DFT results

## tetragonal TaFeGa5 (space group P4/mmm), -0.75% (001) biaxial strain
DFT-r2SCAN results
reflectance at 589 nm: 49.72 %
n at 589 nm: 3.390
extinction coefficient at 589 nm: 2.774
n at 193 nm: 1.609
extinction coefficient at 193 nm: 3.206

## trigonal Ir2Cu3Al3 (space group P3m1), +1% (0001) biaxial strain
DFT-PBEsol results
volume: 14.3 Å3/atom

## InCuO (space group Cmme)
DFT-PBEsol results
lattice constant a: 5.946 Å
cell parameter along the b axis: 8.509 Å
unit cell dimension c: 4.038 Å
ρ: 6.319 g/cm3
mean nearest-neighbor separation: 1.992 Å

## monoclinic MgCd2Te3 (space group Cm), ordered, space group Imm2
PET-OMat-S (machine-learned potential) results
energy relative to the Cc ordering: -0.012 meV per atom

## NbCu3 (space group I4/mmm), on the lattice of NbPd3
DFT-r2SCAN results
mean nearest-neighbor separation: 2.760 Å
⟨d_NN⟩ (Cu site, 12-fold coordination): 2.787 Å

## monoclinic LiCuGa2Se2S2 (space group C2)
r2SCAN+rVV10 results
orientationally averaged effective hole mass (harmonic average): 0.739 m_0

## orthorhombic Ti2CrCoPt2Al2 (space group Pmmm), ε_[100] = -0.75%, uniaxial
DFT-PBEsol results
DOS near E_F (about ±0.2 eV): 0.442 states/eV per atom
spin polarization near the Fermi level: 17.72 %
maximum site-projected spin moment: 0.772 μ_B
E_strained − E_unstrained: 0.508 meV per atom
stress along the uniaxial loading direction (positive for tension): -1.582 GPa

## tetragonal Au2CuSb (space group P4/mmm)
PET-MAD-S 1.6 (machine-learned potential) results
isotropic shear modulus μ (Hill approximation): 11.35 GPa
isotropic Young's modulus in the Voigt–Reuss–Hill (VRH) scheme: 32.90 GPa
elastic stiffness c11: 126.8 GPa
elastic stiffness c12: 108.8 GPa
elastic stiffness c13: 103.8 GPa
elastic stiffness c33: 106.5 GPa

## trigonal Pb3Sn3S4Se2 (space group P3m1), ε_[11-20] = -2%, uniaxial
MS0 results
remark: doubtful: the cells may differ in a second way, such as a distortion that only some of them made, so their differences needn't come from the stated change
computed E_g: 0.21 eV

## monoclinic Ba2CaTaSe6 (space group C2/m)
DFT-r2SCAN results
ρ: 5.510 g/cm3
mean nearest-neighbor separation: 2.731 Å
lattice constant a: 12.95 Å
cell parameter along the b axis: 6.950 Å
unit cell dimension c: 7.956 Å
lattice parameter β (conventional cell): 125.3 °

## rhombohedral Pt3Au2Ga2 (space group R-3m)
optB88-vdW results
DOS near E_F (about ±0.2 eV): 0.404 states/eV per atom

## tetragonal EuCuTeF (space group P4/nmm)
PBEsol+U results
magnetization M: 1.75 μ_B/atom

## monoclinic C4O2S4 (space group P21/c), pressurized to 0.5 GPa
r2SCAN+D3(BJ)-ATM results
volume: 16.2 Å3/atom
experimental value: C4O2S4 (P21/c) at ambient pressure: volume = 17.27 Å³/atom (293 K, diffraction)

## alpha-Ta2C
OFR2 results
DOS near E_F (about ±0.2 eV): 0.236 states/eV per atom
average v_F: 4.617 10⁵ m/s

## tetragonal Ag3BiSe4 (space group I-42m)
DFT (LDA) results
volume: 26.4 Å3/atom

## tetragonal Nb6MoPd (space group I4/mmm), -0.5% (110) biaxial strain
DFT-PBEsol results
volume: 16.8 Å3/atom

## orthorhombic SrSnO3 (space group Pnma)
evGW0@r2SCAN results
computed E_g: 4.17 eV
experimental value: optical gap = 3.88 eV (orthorhombic, powder, UV-Vis reflectance)

## rock-salt SnSe
DFT-PBEsol results
E_form: -0.45 eV atom⁻¹
experimental value: SnSe (Pnma): formation enthalpy = -94.1 kJ/mol (298 K)

## tetragonal Y3CoO (space group P4/mbm)
DFT-PBEsol results
elastic stiffness c33: 172.6 GPa
elastic stiffness c44: 39.79 GPa
Poisson's ratio (Voigt–Reuss–Hill average): 0.302
longitudinal wave velocity of the polycrystalline aggregate: 5.088 km/s
v_t (polycrystal): 2.712 km/s
Debye temperature Θ_D from the average sound velocity: 338.0 K

## monoclinic ordered Ta0.5Nb1.5PdSi2 (space group Cm)
DFT-PBEsol results
E_form: -0.72 eV atom⁻¹

## monoclinic Cu2SiSe3 (space group Cc), -0.8% (010) biaxial strain
DFT-r2SCAN results
electron effective mass m*: 0.12 m_0

## cubic TaIrCu4 (space group F-43m)
DFT-HSE06 results
remark: without LO-TO splitting
highest optical phonon frequency at Γ: 389 1/cm

## tetragonal Y3ZnGa2 (space group I4/mmm), +3% (001) biaxial strain
SevenNet-0 (machine-learned potential) results
volume: 23.6 Å3/atom

## orthorhombic Sn5ZnSe5Te (space group Pmm2)
SevenNet-l3i5 (machine-learned potential) results
volume: 28.2 Å3/atom